| Compound | Space group | System | Method | Remark | Highest optical phonon frequency at Γ [cm⁻¹] | expt. |
|---|---|---|---|---|---|---|
| TaVSi4 | No. 180 | - | PET-OMat-S (machine-learned potential) | without LO-TO splitting | 425 | - |
| BN | Fmm2 | - | DFT (LDA) | without LO-TO splitting | 1395 | BN (hexagonal, P63/mmc): highest zone-centre phonon 1370 cm⁻¹ (Lorentz oscillator parameters from literature infrared data) |
| ordered Pb3P0.5As1.5 | No. 166 | - | DFT (LDA) | without LO-TO splitting | 167 | - |
| LiIO3 | No. 173 | +1% biaxial strain in the (0001) plane | DFT-PBE | without LO-TO splitting | 766 | unstrained LiIO3 (P63): highest zone-centre phonon 848 cm⁻¹ (single crystal, E1 polar mode, Raman) |
| Fe2Co3Ni3 | No. 47 | - | PET-OMat-S (machine-learned potential) | without LO-TO splitting | 276 | - |
| Ta2VAl9 | No. 69 | - | MACE-MPA-0 (machine-learned potential) | without LO-TO splitting | 379 | - |
| WCoSi4 | P4/mmm | - | DFT-PBE | without LO-TO splitting | 424 | - |
| B3PAsSb | No. 44 | - | MACE-MPA-0 (machine-learned potential) | without LO-TO splitting | 529 | - |
| ordered LiZn0.5Cd0.5P | No. 115 | -1% uniaxial strain along [100] | DFT-PBE | without LO-TO splitting | 366 | - |
| IrCu2Al3 | No. 42 | - | SevenNet-l3i5 (machine-learned potential) | doubtful: it relaxed to a cell whose proportions differ from the given one's by over 8%; without LO-TO splitting | 371 | - |
| RbMo2O6 | Fd-3m | - | PET-OMat-S (machine-learned potential) | without LO-TO splitting | 505 | - |
| ZnO | P42/mnm | - | DFT-PBE | without LO-TO splitting | 550 | ZnO (P63mc): highest zone-centre phonon 552 cm⁻¹ (the silent B1 mode, at 10 K, by inelastic neutron scattering, on a single crystal) |